formula & space group & system & functional & result & experiment \\
\hline
HfSiC$_{2}$ & R3m, no. 160 & +1.5% (0001) biaxial strain & DFT (PBE) & energy difference ΔE with respect to the unstrained lattice 5.798 meV atom⁻¹; average in-plane normal stress (+ tensile, − compressive) 4.558 GPa & - \\
orthorhombic HCl & - & - & PET-MAD-S 1.6+D3(BJ) (machine-learned potential) & volume 18 Å^3/atom & volume = 19.77 Å³/atom (diffraction) \\
Li2TeO3 & C2/c & -3.6% biaxial strain in the (001) plane, other dimensions held & PBE+D3(BJ) & electron effective mass m* 1.15 m_0 & - \\
WS2 & - & sheet, +3% uniaxial strain along a shortest lattice vector & PBE0@PBE & calculated lowest direct bandgap 2.777 eV & - \\